DFT results

tetragonal La4FeCo3Si4 (lanthanum iron cobalt silicide) (#121) / PW91 / density of states within about 0.4 eV of the Fermi level 0.626 states/eV per atom / spin polarisation near the Fermi level 6.13 % / largest spin moment on one atom 0.304 μB
tetragonal Sc-Ag-Cu compound Sc2AgCu (#99) / DFT (PBEsol) / density of states within about 0.2 eV of the Fermi level 1.311 states/eV per atom / mean Fermi velocity 1.682 10⁵ m/s
delta-AuSn (#194), +1.5% shear strain between [0001] and [11-20] / optB86b-vdW / density of states within about 0.2 eV of the Fermi level 0.328 states/eV per atom / mean Fermi velocity 11.37 10⁵ m/s / energy relative to the unstrained cell 0.395 meV/atom / shear stress 0.381 GPa
rhombohedral ordered PbS0.4Se0.2Te0.4 (#160) / DFT (PBEsol) / volume 31.4 Å³/atom
PtPdSi (F-43m), +3% biaxial strain in the (001) plane / DFT (PBEsol) / volume 15.6 Å³/atom
monoclinic CuCrO2 (copper chromium oxide) (#12), +1% biaxial strain in the (001) plane / DFT (PBEsol) / volume 10.6 Å³/atom; vs experiment: unstrained CuCrO2 (R-3m): volume = 10.91 Å³/atom (diffraction)
GeSi9 (Cm), +2% uniaxial strain along [010] / LAK / hole mass (harmonic mean over directions) 0.225 m_e
monoclinic SnSi5Ge6 (#6), +1.6% uniaxial strain along [100] / GFN1-xTB (tight binding) (remark: doubtful: the gap is so narrow that the bands may be inverted) / mean electron mass 0.31 m_e
monoclinic SnWS4 (tin tungsten sulfide) (#10), at 1 GPa / DFT-LDA / density of states within about 0.2 eV of the Fermi level 0.292 states/eV per atom
MgZnO2 (Pmc21), on the lattice of CdZnO2 / SevenNet-l3i5 (machine-learned potential) / shear modulus (Hill average) 45.00 GPa / Young's modulus (Hill average) 105.5 GPa / Poisson's ratio (Hill average) 0.172 / longitudinal speed of sound in a polycrystal 5.730 km/s / transverse speed of sound in a polycrystal 3.606 km/s / elastic Debye temperature 483.6 K
LuNbO4 (P-4m2) / DFT-LDA (remark: doubtful) / mean electron mass 0.58 m_e
sulvanite-type Cu3TaSe4 (#215), +2.4% uniaxial strain along [111] / optB88-vdW / hole mass (harmonic mean over directions) 0.658 m_e / energy relative to the unstrained cell 1.801 meV/atom / uniaxial stress, positive in tension 1.119 GPa
NiHfO3 (R-3) / DFT (PBE) / volume 11.5 Å³/atom
hexagonal TiCo6Ge6 (titanium cobalt germanide) (#191), -3% biaxial strain in the (0001) plane / DFT (PBEsol) / volume 12.0 Å³/atom
trigonal InGa2P3 (indium gallium phosphide) (#156), +1.5% biaxial strain in the (0001) plane / GFN1-xTB (tight binding) / volume 23.9 Å³/atom
Ba2TiRuO6 (Pmm2), +2.25% shear strain between [010] and [100] / DFT (PBEsol) / mean distance to the nearest neighbour 2.137 Å / shortest distance from Ti to its first shell of neighbours 1.959 Å / longest distance from Ti to its first shell of neighbours 2.009 Å
ZnSiO3 (R3c) / DFT (PBE) / volume 8.7 Å³/atom; vs experiment: ZnSiO3 (C2/c): volume = 11.05 Å³/atom (diffraction)
Ni5Cu3In4 (P3m1) / SevenNet-0 (machine-learned potential) / volume 14.3 Å³/atom
orthorhombic NaLuHf2O6 (sodium lutetium hafnium oxide) (#25) / DFT (PBEsol) / lattice constant a 3.966 Å / lattice constant b 8.090 Å / lattice constant c 4.162 Å / density 8.094 g/cm³ / mean distance to the nearest neighbour 2.069 Å
Ba2SnGeSe4, sheet / vdW-DF-cx (remark: doubtful) / ionization energy 2.79 eV
tetragonal Cu (#139) / AM05 / calculated band gap 0.00 eV; vs experiment: Cu (Fm-3m): band gap = 0 eV (a metal, no gap)
MgIn2GeO6 (P-6m2) / MACE-MPA-0 (machine-learned potential) / elastic constant C44 70.27 GPa
hexagonal HfSiC2 (#186), +1.6% biaxial strain in the (0001) plane, other dimensions held / DFT (PBE) / mean electron mass 0.56 m_e
tetragonal TiV4Si3 (titanium vanadium silicide) (#140), -2.4% biaxial strain in the (001) plane / DFT (r2SCAN) (remark: doubtful: the average over energy may be far from the value at the Fermi level itself, and can even change the other way) / density of states within about 0.4 eV of the Fermi level 0.795 states/eV per atom